BN (space group F-43m), +3.6% uniaxial strain along [001] | PBE | volume 6 Å³ per atom [measured: unstrained BN (F-43m): volume = 5.91 Å³/atom (diffraction)]
orthorhombic AlInN₄Sc₂ (space group Cmmm) | PET-OMat-S (machine-learned potential) | volume 11 Å³ per atom
A15 SbV₃ (space group Pm3̄n) | PET-OMat-S (machine-learned potential) | volume 15 Å³ per atom [measured: volume = 15.07 Å³/atom (diffraction)]
AlB2-type B₂Zr, uniaxially strained by +1.6% along [112̄0] | PBEsol | volume 10 Å³ per atom [measured: unstrained B2Zr (P6/mmm): volume = 10.18 Å³/atom (diffraction)]
rock-salt HfN (space group Fm-3m) | r2SCAN | volume 12 Å³ per atom [measured: volume = 11.53 Å³/atom (diffraction)]
orthorhombic CSi₂Sn (space group Fmm2), uniaxially strained by +2% along [001] | r2SCAN | volume 19 Å³ per atom
zincblende OZn, (111) biaxial strain, ε = +4.5% | RPBE | volume 14 Å³ per atom [measured: unstrained OZn (P63mc): volume = 11.90 Å³/atom (298 K, diffraction)]
cubic Rb₂S, (001) biaxial strain, ε = -0.8% | MS2 | volume 38 Å³ per atom [measured: unstrained Rb2S (Fm-3m): volume = 37.31 Å³/atom (diffraction)]
tetragonal O₂SnZn (space group I4̄2d) | PBEsol | volume 15 Å³ per atom
cubic GaLi₂Pt (space group F4̄3m) | LDA | volume 13 Å³ per atom [measured: volume = 13.97 Å³/atom (diffraction)]
rocksalt PbSe (space group Fm3̄m), (001) biaxial strain, ε = -2.4% | GFN1-xTB (tight binding) | volume 25 Å³ per atom [measured: unstrained PbSe (Fm-3m): volume = 28.71 Å³/atom (diffraction)]
tetragonal CHfN₂Ti₂ (space group I4/mmm) | MACE-MPA-0 (machine-learned potential) | volume 11 Å³ per atom